At the GGA-PBEsol level, PbHfTa<sub>2</sub>Se<sub>8</sub> (#8) shows a volume of 28.0 Å³ per atom.
At the GGA-PBE level, rock-salt LiBr (+1.8% [001]/[110] shear strain) shows a static dielectric constant κ of 17.7. Experiment gives unstrained LiBr (Fm-3m) a static permittivity of 13.25 (tabulated).
According to LDA, Mn<sub>2</sub>FeCo (#47) ((001) biaxial strain, ε = +0.5%) has a longest Fe–neighbour distance in the first coordination sphere of 2.778 Å and a strain along the (001) plane normal of -0.379 %.
According to rev-vdW-DF2, TaMoS<sub>3</sub>Se (#156) ((0001) biaxial strain, ε = +0.5%) has an electronic density of states near the Fermi level (within about 0.2 eV) of 0.445 states/eV per atom.
At the MEAM (force field) level, L12 Fe3Pt (Pm-3m) (at 12 GPa) shows a lowest zone-center optical phonon frequency (negative if imaginary) of 159.0 cm^-1.
According to PET-OMat-S (machine-learned potential), TaNbC<sub>2</sub> (#166) (under 3 GPa pressure) has a lowest zone-center optical phonon frequency (negative if imaginary) of 97.97 cm^-1.
According to SevenNet-0 (machine-learned potential), TiCr<sub>2</sub>MoN<sub>4</sub> (#25) has a lowest zone-center optical phonon frequency (negative if imaginary) of -53.18 cm^-1.
At the SevenNet-l3i5 (machine-learned potential) level, Cd3MgSn2O8 (Pm) shows an E<sub>form</sub> of -1.53 eV/atom.